KScZn2F8 (space group Cm) by DFT-PBE → calculated bandgap energy 4.17 eV
MnGe2Cr2O6 (space group Pnnm) by PBE+U → cell volume per atom 12.8 Å³ per atom
lithium tantalum niobium oxide Li2TaNbO6 (space group #146) by SevenNet-l3i5+D3(BJ) (machine-learned potential) → cell volume per atom 10.7 Å³ per atom
hcp lanthanum by DFT (r2SCAN) → cell volume per atom 37.9 Å³ per atom; vs experimental value: La (Fm-3m): volume 37.30 Å³/atom (diffraction)
wurtzite mercury telluride (space group #186), -0.75% biaxial strain in the (11-20) plane by PET-MAD-S 1.6+D3(BJ) (machine-learned potential) → energy relative to the unstrained structure 0.588 meV per atom, direction-averaged in-plane stress σ_ip (positive for tension) -0.407 GPa
RbTe2Se6 (space group R-3m), at 1 GPa by DFT (r2SCAN) → cell volume per atom 33.9 Å³ per atom
OsCo (space group Pm-3m), on the lattice of FeCo by DFT (LDA) → magnetization M 0.47 μB per atom
iron cadmium oxide Fe6CdO8 (space group #87) by DFT (r2SCAN) → largest local spin magnetic moment μ_spin 3.820 μB
MoZr4N5 (space group Immm) by SCAN (remark: doubtful: it includes the strain energy of another functional's geometry) → formation energy from the elements -1.64 eV atom⁻¹
GeSi2O6 (space group C2), +0.75% uniaxial strain along [001] by DFT-PBE → a-axis length 8.789 Å, b lattice parameter 4.999 Å, lattice parameter c 5.617 Å, calculated density 3.025 g/cm^3, mean nearest-neighbour (NN) spacing 1.645 Å, shortest Ge–neighbor distance in the first coordination shell 1.752 Å
cubic cesium lead bromide (space group #221), -0.8% uniaxial strain along [111] by PBE0 → calculated bandgap energy 2.96 eV
NiAs-type chromium monotelluride, +1% uniaxial strain along [11-20] by DFT-PBEsol → calculated bandgap energy 0.00 eV; vs experimental value: unstrained CrTe (B8_1 (NiAs type), P63/mmc): band gap 0 eV (metallic, no gap)
Rb5Hg3 (space group P3m1), on the lattice of Rb5Ag3 by DFT-PBE → mean nearest-neighbour (NN) spacing 3.686 Å, average first-shell bond length around the Hg site 3.397 Å
TiHfCN (space group P4/mmm), +0.5% biaxial strain in the (001) plane by PET-OMAD-S (machine-learned potential) → energy relative to the unstrained structure 1.080 meV per atom, direction-averaged in-plane stress σ_ip (positive for tension) 3.167 GPa
macedonite (lead titanate) by hybrid DFT (HSE06) → calculated bandgap energy 2.91 eV
GaBCO, 2D slab by DFT-PBEsol → average two-dimensional elastic modulus E_2D 241.2 N/m
RuAl2 intermetallic (space group #139), at 20 GPa by DFT-PBEsol → a-axis length 3.034 Å, lattice parameter c 8.170 Å, calculated density 6.847 g/cm^3, mean nearest-neighbour (NN) spacing 2.516 Å, shortest Al–neighbor distance in the first coordination shell 2.516 Å, maximum first-shell bond length around aluminum 3.034 Å; vs experimental value: RuAl2 (Fddd) at ambient pressure: density 6.206 g/cm³ (X-ray)
HfTi7Si8 (space group Cm) by PET-OMat-S (machine-learned potential) → lowest q = 0 optical phonon frequency ν_opt (minus sign if imaginary) 118.2 cm^-1
HfSiC2 (space group #160), +1% biaxial strain in the (0001) plane by PET-MAD-S 1.6+D3(BJ) (machine-learned potential) → cell volume per atom 13.1 Å³ per atom
layered LiNiO2 (space group R-3m), at 5 GPa by DFT-PBE → DOS near E_F (about ±0.2 eV) 0.610 states/eV per atom, Fermi velocity averaged over the Fermi surface 1.619 10⁵ m/s, spin polarisation of the electronic states near the Fermi level 99.99 %, largest local spin magnetic moment μ_spin 0.766 μB
InGaAlSb3 (space group P3m1) by DFT-PBEsol → compression modulus 49 GPa
GaVCSn (space group #156) by DFT-PBEsol → DOS near E_F (about ±0.2 eV) 0.630 states/eV per atom, Fermi velocity averaged over the Fermi surface 2.498 10⁵ m/s, largest local spin magnetic moment μ_spin 0.000 μB
vanadium chromium nitride V4CrN5 (space group #87), on the lattice of Ti4CrN5 by DFT (r2SCAN) → mean nearest-neighbour (NN) spacing 2.057 Å, average of the 6 shortest interatomic distances from the V site 2.119 Å
Ge2SSe (space group #166), at 2 GPa by r2SCAN+SOC (remark: doubtful: the gap is so narrow that the bands may be crossed or inverted) → calculated bandgap energy 0.05 eV; vs experimental value: Ge2SSe (alloy, Pnma) at ambient pressure: band gap 1.38 eV (polarised absorption and photoreflectance)